Calculated properties

## MoAu₆Zn (P4/mmm, tetragonal)
PBEsol+SOC results
remark: doubtful: a missing or small moment may come from starting with too little spin, or none
magnetic moment: 0.0 μB per atom

## V₃Cu₅ (Amm2, orthorhombic)
r2SCAN results
remark: doubtful
magnetic moment: 0.4 μB per atom

## FeIrRhGe (F4̄3m, cubic)
MS-PBEl results
magnetic moment: 0.9 μB per atom

## NbRhCo₄ (F4̄3m, cubic)
r2SCAN results
magnetic moment: 1.2 μB per atom

## NiCu (Pmmn)
PBEsol results
magnetic moment: 0.1 μB per atom

## MgYFe4 (F-43m)
HSE06 results
magnetic moment: 1.7 μB per atom

## paramontroseite vanadium(IV) oxide, under biaxial strain of -1% in the (001) plane
optPBE-vdW results
magnetic moment: 0.3 μB per atom

## Mn2OSe (Fdd2)
r²SCAN+rVV10 results
magnetic moment: 0.0 μB per atom

## Ni₃Pd (Pm3̄m, cubic), with the lattice vectors of Ni₃Fe
AM05+SOC results
magnetic moment: 0.6 μB per atom
measured: unstrained Ni0.75Pd0.25 (alloy, Fm-3m): saturation moment per atom = 0.59 μB

## trichromium silicide (Fm3̄m, cubic), +1.6% axial strain in the [001] direction
PBEsol results
magnetic moment: 0.2 μB per atom

## CoNi₅Al₂ (I4/mmm, tetragonal)
r2SCAN results
magnetic moment: 0.4 μB per atom

## FeRuPt₄ (Cmmm, orthorhombic)
HSE06 results
magnetic moment: 0.9 μB per atom